thallium silver selenide TlAgSe2 (space group P-31m) by DFT-r2SCAN => atomic volume 28.3 Å³/atom; vs experiment: volume 28.01 Å³/atom (diffraction)
Bi6Cu3S10I (space group Pnma) by RPBE => formation energy -0.26 eV/atom
erbium chloride (ErCl3) (space group C2/m) by revPBE+D3 => formation energy -2.43 eV/atom; vs experiment: formation enthalpy -959.5 kJ/mol
Ce2O3 (space group P-3m1), on the r2SCAN+U structure by PBE0 => theoretical energy band gap 3.72 eV; vs experiment: band gap 2.4 eV (optical measurement)